Computed values

Crystal, Symmetry, System, Theory, Result, measured
rock salt titanium carbide, Fm-3m, -, r²SCAN, lattice constant a 4.333 Å; density 4.889 g/cm³; mean distance to the nearest neighbour 2.167 Å; mean distance from Ti to its 6 nearest neighbours 2.167 Å, "a = 4.32 Å, density = 4.91 g/cm³ (293 K)"
ScIn2Al, P4/mmm, -, HSE06, density of states within about 0.2 eV of the Fermi level 0.428 states/eV per atom; shear modulus (Hill average) 36.29 GPa; Young's modulus (Hill average) 93.13 GPa; elastic constant C11 131.3 GPa; elastic constant C12 41.57 GPa; elastic constant C13 44.33 GPa, -
calcium peroxide, Immm, -, DSH, calculated smallest direct gap 6.917 eV, -
Al2AsSb, P-4m2, -1.2% (001) biaxial strain, r2SCANh, volume 25.5 Å³/atom, -